We ran r²SCAN0 on Na2Ti2As2O [I4/mmm] and found that its lattice constant a is 4.105 angstrom and its length of lattice vector c is 15.073 angstrom. Experimentally, it has a = 4.07, c = 15.288 Å.
We ran revPBE+D3 on delafossite CuAlO2 [R-3m] and found that its high-frequency dielectric constant is 5.65. In the lab, CuAlO2 (R-3m) shows an electronic permittivity of 3.6 (single crystal, along c, refractive index from interference fringes).
When holmium orthoferrite [Pnma] is calculated with B3LYP (remark: in its own antiferromagnetic order; 4f moments left out), the magnetic moment is 0.00 Bohr magnetons per atom. Experimentally, it has a saturation moment per atom of 0.0082 μB (orthoferrite, in a saturating field, weak ferromagnetic moment of canted antiferromagnet).
We ran HSEsol on defect stannite HgIn2Te4 and found that its incompressibility is 29 GPa. When it is measured, the bulk modulus is 29.9 GPa (defect stannite, single crystal, 77 K, ultrasonic).
We ran DFT-r2SCAN on 1T-titanium diselenide [P-3m1] and found that its mean atomic volume is 23.1 Å³/atom. As measured, it has a volume of 21.80 Å³/atom (diffraction).
When EuIG (europium iron garnet) is calculated with DFT-PBEsol, the enthalpy of formation is -2.00 eV per atom.
When orthorhombic iodine [Cmce] is calculated with OFR2, the mean atomic volume is 40.5 Å³/atom. Experimentally, it has a volume of 42.63 Å³/atom (diffraction).
We ran PBE+D3 on berthierite (FeSb2S4) and found that its enthalpy of formation is -0.32 eV per atom. Measurements on it find a formation enthalpy of -256.2 kJ/mol, or -0.3793 eV/atom (298.15 K, critical compilation of equilibrium and calorimetric data).
We ran revPBE+D3 on C49 zirconium disilicide and found that its isotropic shear modulus is 112 GPa, its Young's modulus of a randomly oriented polycrystal is 266 GPa, its Poisson coefficient ν in the isotropic approximation is 0.186, its elastic stiffness c11 is 266 GPa, its elastic stiffness c12 is 86.2 GPa and its elastic stiffness c13 is 106 GPa. When it is measured, the Young's modulus is 234.8 GPa (ceramic, 293 K, hot pressed, grain size 20-30 um) and the Poisson's ratio is 0.22.
We ran G₀W₀@HSE06 on cubic strontium fluoride (at the r²SCAN equilibrium geometry) and found that its calculated E_gap is 11.68 eV.
When CaAl2Si2O7(OH)2·H2O [Cmcm] is calculated with r²SCANh, the enthalpy of formation is -2.59 eV per atom. In experiments on it, the formation enthalpy is -4858.5 kJ/mol for CaAl2Si2O8(H2O)2 (lawsonite).
We ran BEEF-vdW on Al2SiO4(OH)2 [Pnma] and found that its isotropic shear modulus is 100 GPa, its Young's modulus of a randomly oriented polycrystal is 244 GPa, its Poisson coefficient ν in the isotropic approximation is 0.221, its elastic stiffness c11 is 323 GPa, its elastic stiffness c12 is 74.7 GPa and its elastic stiffness c13 is 107 GPa.